First-principles data

DFT (PBE) predicts that rock-salt LaSb (Fm-3m) (remark: doubtful: it includes the strain energy of another functional's geometry) has a ΔEf of -1.27 eV/atom. In experiments on LaSb (Fm-3m), the formation enthalpy is -261.1 kJ/mol (300 K, direct-reaction isoperibol calorimetry).

DFT (PBEsol) gives trigonal In2AlN3 (No. 164) a computed largest spacing between adjacent energy levels near the Fermi level of 0.952 eV and a computed E_gap (HOMO-LUMO) of 0.952 eV.

DFT (PBEsol) predicts that cubic YSn3 has a volume of 25.1 Å3/atom.

DFT (PBEsol) predicts that the neutral Ti_Ta defect in orthorhombic TiTaO4 (No. 65) (24-atom host supercell) has an average outward breathing displacement of the defect's nearest neighbours of 0.003 angstrom and a max. displacement of host atoms of 0.091 angstrom.

DFT (PBE) predicts that monoclinic PdPtTe2 (No. 12) has a near-Fermi-level density of states (DOS, window half-width ≈ 0.2 eV) of 0.519 states/eV per atom.

PBE+D3(BJ) gives the P_Se defect in 1T-titanium diselenide (No. 164) (with 12.5% phosphorus) a lattice constant a of 3.463 angstrom, a c-axis lattice parameter of 5.753 angstrom, an average nearest-neighbor distance at the 3-coordinate dopant site of 2.430 angstrom and a volume change per atom of -2.876 %.

BLYP gives the (11-20) surface of rhombohedral Sn5C4Ge (No. 160) (7.5 Å thick layer) (remark: doubtful: it includes the strain energy of another functional's geometry) a surface energy of 0.76 J/m².

DFT (PBEsol) gives L12 NiPd3 an alloy formation energy referenced to the Fm-3m phases of nickel and palladium of 32.14 meV atom⁻¹, a Poisson's ratio (Voigt–Reuss–Hill average) of 0.347, a polycrystalline longitudinal sound velocity of 5.090 km/s, a polycrystalline transverse sound velocity of 2.461 km/s and a Debye temperature from elastic constants of 344.7 K.